DFT results

compound  space group  case  method  result  lab value
hexagonal Na<sub>2</sub>MgSn  P6<sub>3</sub>/mmc  -  GGA-PBEsol  unit-cell edge length a 5.020 Å; cell length c 9.959 Å; mass per unit volume 2.888 g/cm³; nearest-neighbor distance averaged over all atoms 3.090 Å; minimum first-shell coordination distance d<sub>min</sub> of Sn 2.898 Å; maximum distance from Sn to its first-shell neighbors 2.898 Å  a = 5.049, c = 10.095 Å (293 K, diffraction)
ZrTi2Nb2N5  R3m  -1.2% uniaxial strain along [0001]  r²SCAN  unit-cell edge length a 3.101 Å; cell length c 37.76 Å; mass per unit volume 7.016 g/cm³; nearest-neighbor distance averaged over all atoms 2.174 Å; minimum first-shell coordination distance d<sub>min</sub> of Zr 2.247 Å; maximum distance from Zr to its first-shell neighbors 2.249 Å  -
CsCl-type cesium auride  -  at a pressure of 2 GPa  r²SCAN  unit-cell edge length a 4.129 Å; mass per unit volume 7.780 g/cm³; nearest-neighbor distance averaged over all atoms 3.576 Å; minimum first-shell coordination distance d<sub>min</sub> of Cs 3.576 Å; maximum distance from Cs to its first-shell neighbors 3.576 Å; volume strain ε<sub>V</sub> -10.26 %  CsAu (CsCl type, Pm-3m) at ambient pressure: density = 7.065 g/cm³; CsAu (Pm-3m) at ambient pressure: a = 4.258 Å (single crystal, single-crystal structure refinement)
CoRuGeSi  P4mm  -2% biaxial strain in the (110) plane  GGA-PBEsol  unit-cell edge length a 3.109 Å; cell length c 5.129 Å; mass per unit volume 8.737 g/cm³; nearest-neighbor distance averaged over all atoms 2.329 Å; minimum first-shell coordination distance d<sub>min</sub> of Co 2.295 Å; maximum distance from Co to its first-shell neighbors 2.364 Å  -
monoclinic MnFePt<sub>2</sub>Ni<sub>4</sub>  C2/m  under uniaxial strain of +0.75% in the [001] direction  GGA-PBE  unit-cell edge length a 8.979 Å; unit cell dimension b 5.315 Å; cell length c 5.253 Å; mass per unit volume 12.01 g/cm³; nearest-neighbor distance averaged over all atoms 2.609 Å; minimum first-shell coordination distance d<sub>min</sub> of Fe 2.609 Å  -
monoclinic BeCd<sub>2</sub>HgTe<sub>4</sub>  Pm  (010) biaxial strain, ε = -0.75%  GGA-PBE  unit-cell edge length a 6.380 Å; unit cell dimension b 4.511 Å; cell length c 8.954 Å; mass per unit volume 6.088 g/cm³; nearest-neighbor distance averaged over all atoms 2.655 Å; minimum first-shell coordination distance d<sub>min</sub> of Hg 2.840 Å  -
rhombohedral Bi<sub>2</sub>Te<sub>3</sub> (bismuth telluride)  R-3m  (0001) biaxial strain, ε = +0.5%  PBE+D3(BJ)  unit-cell edge length a 4.405 Å; cell length c 29.97 Å; mass per unit volume 7.921 g/cm³; nearest-neighbor distance averaged over all atoms 3.107 Å; minimum first-shell coordination distance d<sub>min</sub> of Te 3.073 Å; maximum distance from Te to its first-shell neighbors 3.241 Å  unstrained Bi2Te3 (R-3m): density = 7.73 g/cm³ (298 K); unstrained Bi2Te3 (tellurobismuthite, R-3m): a = 4.38, c = 30.6 Å (natural mineral, trace Se, X-ray powder diffraction)
high-temperature clinoenstatite (magnesium metasilicate)  C2/c  under uniaxial strain of +0.5% in the [100] direction  GGA-PBE  unit-cell edge length a 10.23 Å; unit cell dimension b 8.820 Å; cell length c 5.369 Å; mass per unit volume 2.988 g/cm³; nearest-neighbor distance averaged over all atoms 1.711 Å; minimum first-shell coordination distance d<sub>min</sub> of O 1.608 Å  unstrained MgSiO3 (enstatite, Pbca): density = 3.209 g/cm³ (298 K, specific gravity)
hexagonal La<sub>5</sub>NiPb<sub>3</sub>  P6<sub>3</sub>/mcm  -  GGA-PBE  unit-cell edge length a 9.661 Å; cell length c 7.173 Å  -
WMn  P4/mmm  -  GGA-PBEsol  unit-cell edge length a 2.984 Å; cell length c 2.956 Å; mass per unit volume 15.06 g/cm³; nearest-neighbor distance averaged over all atoms 2.576 Å  -
LaYB6C6  R3m  +2% biaxial strain in the (0001) plane  GGA-PBEsol  unit-cell edge length a 6.256 Å; cell length c 12.20 Å; mass per unit volume 4.393 g/cm³; nearest-neighbor distance averaged over all atoms 1.673 Å; minimum first-shell coordination distance d<sub>min</sub> of C 1.516 Å; maximum distance from C to its first-shell neighbors 1.609 Å  -
2H-copper indium oxide  -  -  GGA-PBE  unit-cell edge length a 3.360 Å; cell length c 11.64 Å; mass per unit volume 6.138 g/cm³; nearest-neighbor distance averaged over all atoms 1.938 Å; minimum first-shell coordination distance d<sub>min</sub> of Cu 1.846 Å; maximum distance from Cu to its first-shell neighbors 1.846 Å  -